Calculated properties

| Compound | Space group | Case | experiment | Method | Remark | Result |
|---|---|---|---|---|---|---|
| potassium selenide | Fdd2 | - | - | GGA-PBEsol | - | static dielectric constant κ 7.7 |
| VGaCo$_{2}$ | P4/mmm | - | - | GGA-PBEsol | - | compression modulus 217 GPa |
| CsHI$_{2}$ | I4/mcm | - | - | HSE | - | calculated band gap 4.80 eV |
| LaCaSi$_{4}$ | P$\bar{3}$m1 | lattice fixed to that of SrCaSi$_{4}$ | - | r²SCAN | - | density of states N(E) averaged over approximately E$_{F}$ ± 0.2 eV 0.331 states/eV per atom; directionally averaged bare plasma frequency 4.035 eV; intraband plasma frequency ω$_{p}$ (E ∥ ab) 4.528 eV; c-axis unscreened plasma energy 2.796 eV; mean ρ$_{0}$ × λ over crystal directions 20.59 10⁻¹⁶ Ω m²; ρλ perpendicular to the c-axis 16.60 10⁻¹⁶ Ω m² |
| Ag$_{3}$AuS$_{2}$ | R32 | - | - | GGA-PBEsol | - | compression modulus 56 GPa |
| PtCoSi | F$\bar{4}$3m | - | - | HSEsol | - | average volume per atom 13.2 Å³/atom |
| PtPd$_{2}$Li | P4/mmm | - | - | GGA-PBEsol | - | density of states N(E) averaged over approximately E$_{F}$ ± 0.2 eV 0.781 states/eV per atom; ⟨v$_{F}$⟩ 3.879 10⁵ m/s; Voigt–Reuss–Hill shear modulus 65.31 GPa; aggregate Young's modulus Y (VRH) 173.2 GPa; elastic constant C$_{11}$ 215.7 GPa; elastic constant C$_{12}$ 123.2 GPa |
| GaInAsSb | P3m1 | +1.5% biaxial strain in the (11-20) plane, other dimensions held | - | DFT-LDA | - | strain energy 5.254 meV/atom; average in-plane stress (tensile positive) 1.933 GPa |
| SnGeSi4 | P3m1 | at 2 GPa | - | GGA-PBEsol | - | calculated band gap 0.00 eV |
| AlGa3S4Te2 | Cm | - | - | GGA-PBEsol | - | E$_{f}$ -0.65 eV atom⁻¹ |
| GeSi$_{3}$ | P3m1 | biaxial ε$_{∥}$ = +1.2%, (0001) plane | - | GGA-PBEsol | - | average volume per atom 21.0 Å³/atom |
| Cd5S2Te3 | I-4m2 | - | - | r²SCAN | - | density ρ 5.414 g/cm^3; mean nearest-neighbor separation 2.701 Å; cell length a 4.478 Å; c 30.87 Å; avg. NN distance at the Cd site (4 neighbors) 2.725 Å |
| 6H-silicon carbide | P6$_{3}$mc | under an applied pressure of 5 GPa | SiC (3C (zinc blende), F-43m) at ambient pressure: highest zone-centre phonon 797.5 cm⁻¹ (292 K, FTIR reflectance) | r²SCAN | without LO-TO splitting | ω$_{max}$(Γ) 975 cm⁻¹ |
| Al$_{3}$BP$_{4}$ | R3m | - | - | AM05 | doubtful: it includes the strain energy of another functional's geometry | E$_{f}$ -0.30 eV atom⁻¹ |
| Nb2CrMn | Fm-3m | - | - | HISS | - | compression modulus 226 GPa |
| GaAl$_{2}$PAs$_{2}$ | I$\bar{4}$m2 | biaxial ε$_{∥}$ = +2.4%, (001) plane | - | PET-OMat-S (machine-learned potential) | - | strain energy 8.696 meV/atom; average in-plane stress (tensile positive) 2.498 GPa |
| InAl3As3P | P3m1 | - | - | r²SCAN | - | average volume per atom 23.6 Å³/atom |
| Ba$_{2}$Sr$_{2}$SbBr$_{5}$ | Immm | - | - | r²SCAN | - | calculated band gap 1.79 eV |
| Ni$_{2}$SnO$_{4}$ | Fd$\bar{3}$m | - | - | GGA-PBEsol | not the ground state | lowest q = 0 optical phonon frequency ν$_{opt}$ (minus sign if imaginary) 132.8 cm⁻¹ |
| K2PdF6 | P-3m1 | - | - | DD-r2SCANH | - | calculated band gap 7.34 eV |
| HfZr$_{2}$C$_{2}$ | R$\bar{3}$m | lattice fixed to that of HfTi$_{2}$C$_{2}$ | - | r²SCAN | - | ρλ along the c-axis 25.20 10⁻¹⁶ Ω m² |
| TiPt$_{6}$Pd | P4/mmm | (001)-plane biaxial strain: +2%, cell clamped out of plane | - | mTASK | - | density of states N(E) averaged over approximately E$_{F}$ ± 0.2 eV 0.865 states/eV per atom |
| TaNbWMo | P4mm | - | - | GGA-PBEsol | - | electrical resistivity at 300 K 4.4 uOhm cm |
| Pd$_{2}$In$_{3}$ | P$\bar{3}$m1 | under uniaxial strain of +2% in the [11$\bar{2}$0] direction | - | HISS | - | calculated band gap 0.00 eV |